formula & symmetry & theory & average volume per atom [Å3/atom] & lab value \\
\hline
half-Heusler YPtSb & - & DFT-LDA & 22.6 & volume = 23.05 Å³/atom (diffraction) \\
tetragonal IrCu7 & P4/mmm & HSE12 & 12.2 & - \\
cubic RhPTe & P2_13 & PET-OMAD-S (machine-learned potential) & 18.2 & - \\
HfZr3Ga4Sb4 & I4mm & OFR2 & 21.2 & - \\